Simulation summary

compound; space group; system; method; remark; result; experimental value
Pt4Ag2InGa; P4/mmm; -; vdW-DF2; -; density of states within about 0.4 eV of the Fermi level 0.284 states/eV per atom; -
Ba2RhAu; R3m; -; PBEsol+DMFT; -; computed band gap 0.00 eV; -
W2C (tungsten semicarbide); P-31m; under biaxial strain of +2% in the (11-20) plane; AM05; -; volume 12.5 Å³ per atom; -
Ge2Pt3Si2Zr; Pm; lattice fixed to that of ZrNi3Ge2Si2; r²SCAN; -; density of states within about 0.2 eV of the Fermi level 0.377 states/eV per atom; -
C3Ta2V2; R3m; -; revTPSS; -; density of states within about 0.2 eV of the Fermi level 0.433 states/eV per atom; -
K2CuC2O6; Fdd2; at 9 GPa; r²SCAN+D3(BJ); -; volume 11.5 Å³ per atom; K2CuC2O6 (Fdd2) at ambient pressure: volume = 14.11 Å³/atom (diffraction)
Ag3TlGa2Se6; I-4; -; r²SCAN; -; bulk modulus 53 GPa; -
C2HfPb2V3; P3m1; -; PET-OMat-S (machine-learned potential); -; volume 15.4 Å³ per atom; -
PbGe2Si5; Pmm2; -1.2% uniaxial strain along [001]; r²SCAN; -; computed smallest direct gap 0.306 eV; -
MgMn2PbTe4; R3m; -; r²SCAN; not the ground state; formation energy -0.60 eV per atom; -
Li2MgCdP2; P-4m2; -; HSE; -; volume 18.3 Å³ per atom; -
O6PbSrTi2; P4/mmm; pressure: 4 GPa; GGA-PBEsol; doubtful; hole mass (harmonic mean over directions) 1.362 m_e; -